r²SCAN+rVV10 run on CuMg2Se6 in Pbca finished: modulus of rigidity (G) = 32 GPa, E-modulus = 82 GPa
r²SCAN, from the optical spectrum run on strontium lanthanum oxide Sr2LaO3 in P-3m1, trigonal finished: intraband plasma energy ħω_p = 3.27 eV
r²SCAN run on Ni4SiP7 in R3, rhombohedral finished: volumetric mass density = 4.90 g/cc, energy relative to the most stable decomposition products = 76 meV/atom, cohesive energy (E_coh) = 4.27 eV atom⁻¹, Fermi-level density of states = 0.30 per eV per atom
r²SCAN run on intermetallic Au2In3 in P-3m1, trigonal, (0001) face finished: electron work function = 4.1 eV
r²SCAN+rVV10 run on Cr3S4-type tricobalt tetraselenide finished: B0 = 88 GPa
r²SCAN+rVV10 run on HgCd2SeS2 in P3m1, trigonal finished: volumetric mass density = 5.98 g/cc, energy relative to the most stable decomposition products = 28 meV/atom, cohesive energy (E_coh) = 2.62 eV atom⁻¹
r²SCAN run on SnNb2O5F in Pmm2, orthorhombic finished: RMS Fermi velocity vF,rms = 4.24 10⁵ m/s
HSE06 run on lithium gallium oxide in I-42d, tetragonal, temperature: 300 finished: c-axis lattice thermal conductivity at 300 K from the Boltzmann transport equation with HSE06 = 29.88 W/m·K [lab value: LiGaO2 (Pna21): thermal conductivity 17 W/(m K) (single crystal, 295 K, 3-omega)]
r²SCAN with the coupling to phonons run on V4CAs3 in P63/mmc, hexagonal, spin-orbit: if heavy finished: linear specific heat coefficient γel (r2SCAN, incl. any SOC correction) = 10.29 mJ/(mol K²)
r²SCAN run on Hf4CN3 in Pm-3m, cubic finished: magnetic moment = 0.0 μ_B/atom
r²SCAN+U run on barium calcium manganese oxide Ba7Ca2Mn5O20 in R-3m, rhombohedral finished: modulus of rigidity (G) = 61 GPa, E-modulus = 153 GPa
r²SCAN run on rocksalt thallous bromide in Fm-3m, cubic finished: volumetric mass density = 6.32 g/cc, energy relative to the most stable decomposition products = -179 meV/atom, cohesive energy (E_coh) = 2.68 eV atom⁻¹ [lab value: TlBr (CsCl type, Pm-3m): cohesive energy 2.389 eV per atom; TlBr (Pm-3m): density 7.57 g/cm³ (single crystal, 293 K)]